Computed values

HfAg (P4/nmm) | BLYP | atomic volume: 20.4 Å³ per atom
NpCuPO (P4/nmm), +2.4% uniaxial strain along [001] | GGA-PBEsol | atomic volume: 14.1 Å³ per atom [observed: unstrained NpCuPO (P4/nmm): volume 14.57 Å³/atom (100 K, diffraction)]
Hf3Zr3CoBi2 (P-62m), +0.5% biaxial strain in the (0001) plane | PET-MAD-S 1.6 (machine-learned potential) | atomic volume: 21.9 Å³ per atom
AuNi<sub>2</sub>InSb (P3m1) | r²SCAN+rVV10 | atomic volume: 16.8 Å³ per atom
Hg<sub>2</sub>Mg<sub>3</sub>S<sub>4</sub>Se (R3m) | GGA-PBEsol | atomic volume: 24.4 Å³ per atom
Mo<sub>8</sub>Ru (I4/mmm) | r²SCAN | atomic volume: 15.5 Å³ per atom
Ti<sub>4</sub>CN (I-4m2) | GGA-PBEsol | atomic volume: 12.7 Å³ per atom
Hf<sub>6</sub>PtAl<sub>2</sub> (P-62m), +1.6% [1-100] uniaxial strain | r²SCAN | atomic volume: 20.2 Å³ per atom
ordered InP<sub>0.5</sub>As<sub>0.5</sub> (P3m1) | GFN1-xTB (tight binding) | atomic volume: 27.2 Å³ per atom
Ba2SnBi2 (Cmc21) | GGA-PBEsol | atomic volume: 38.5 Å³ per atom
Pt<sub>2</sub>Ni<sub>3</sub>Pb<sub>4</sub> (P3m1), (0001) plane strained biaxially by -1.5% | SevenNet-0 (machine-learned potential) | atomic volume: 19.5 Å³ per atom
SrAg2Si2 (I4/mmm), +1% biaxial strain in the (001) plane | GGA-PBEsol | atomic volume: 19.8 Å³ per atom [observed: unstrained SrAg2Si2 (I4/mmm): volume 20.11 Å³/atom (diffraction)]
Nb<sub>3</sub>In (P4/mmm) | GGA-PBEsol | atomic volume: 18.3 Å³ per atom [observed: Nb3In (Pm-3n): volume 18.64 Å³/atom (diffraction)]
C<sub>8</sub>H<sub>24</sub>Cl<sub>2</sub>CuN<sub>4</sub>O<sub>8</sub> (P-1) | rVV10 | atomic volume: 8.6 Å³ per atom [observed: volume 9.29 Å³/atom (297 K, diffraction)]
SnSSe (Cmc21) | rev-vdW-DF2 | atomic volume: 24.8 Å³ per atom
In<sub>2</sub>AlSe<sub>4</sub> (P-42<sub>1</sub>m) | r²SCAN | atomic volume: 29.0 Å³ per atom
BaPd<sub>2</sub>Sb<sub>2</sub> (I4/mmm) | r²SCAN | atomic volume: 25.0 Å³ per atom
ordered PdGe<sub>0.5</sub>Si<sub>0.5</sub> (P2<sub>1</sub>) | r²SCAN | atomic volume: 15.6 Å³ per atom
In<sub>3</sub>AlN<sub>3</sub>As (Pm), (100) plane strained biaxially by -2.4% | LDA (remark: doubtful: the k-mesh, or the interpolation on it, may be too coarse) | atomic volume: 15.9 Å³ per atom
BaAgNiAl5 (C2/m), -0.75% uniaxial strain along [010] | r²SCAN | atomic volume: 19.4 Å³ per atom
TiVSn2S8 (P-3m1) | r²SCAN+D3(BJ) | atomic volume: 20.7 Å³ per atom
Ag<sub>2</sub>CdSiSe<sub>2</sub>Te<sub>2</sub> (C2) | r²SCAN | atomic volume: 28.4 Å³ per atom
TaPt<sub>3</sub>Se<sub>8</sub> (C2/m), pressure: 6 GPa | HSE06+D3(BJ) | atomic volume: 18.7 Å³ per atom
YTiPd<sub>6</sub> (Pmm2) | SevenNet-l3i5 (machine-learned potential) | atomic volume: 16.7 Å³ per atom